Calculated properties

| formula | space group | method | remark | result | expt. |
|---|---|---|---|---|---|
| KNaMo2O4 | C2/m | PBEsol+U | - | ε(0) 9.6 | - |
| La3AlTiS7 | P63 | r2SCAN with independent particles and HSE06's gap, where absorption reaches 1 per μm | by direct transitions alone, 0.04 eV above the indirect gap | threshold energy hν for an absorption coefficient of 1 per micron 1.29 eV | - |
| Cs2MgP2O6 | R-3m | r2SCAN+rVV10 | - | G 37 GPa; Young's modulus 97 GPa | - |
| Cu2SeS | P4/nmm | r2SCAN meta-GGA | - | lowest of the three principal plasma energies 2.87 eV; second-highest principal plasma energy divided by the highest 1; flat-surface absorptance averaged over the solar spectrum 41 %; luminous transmittance in daylight (200 nm film) 4 %; Q_LSP (−ε′/ε″) at 555 nm 0.00; optical reflectivity at a wavelength of 555 nm 11 % | - |
| rhombohedral intermetallic WMo6(01-18) | R-3m | r2SCAN+D4 | - | surface energy γ 3.69 J/m² | - |
| trigonal PrSrIO6 | P-31c | r2SCAN0 | without LO-TO splitting | highest Γ-point phonon frequency 753 cm⁻¹ | - |
| MoO3 | P63/mcm | r2SCAN+U | - | mean atomic volume 15.2 Å^3/atom | MoO3 (Pnma): volume = 12.69 Å³/atom (diffraction) |
| Cs2RbKHf2Mo2N8 | P21 | HSE06 hybrid DFT | - | calculated energy band gap 2.84 eV | - |
| rhombohedral SrHfZr2N4 (strontium hafnium zirconium nitride) | R-3m | r2SCAN meta-GGA | - | mean atomic volume 13.1 Å^3/atom | - |
| Ti3N2Se | P63/mmc | r2SCAN meta-GGA | - | E_f -1.60 eV atom⁻¹ | - |
| rhombohedral Mg2Pt3O8 (magnesium platinum oxide) | R-3m | r2SCAN meta-GGA | - | electronic contribution to the dielectric constant from r2SCAN 5.48 | - |
| triclinic Al2Cs2OSe3 | P-1 | r2SCAN meta-GGA | - | mean atomic volume 32.3 Å^3/atom | - |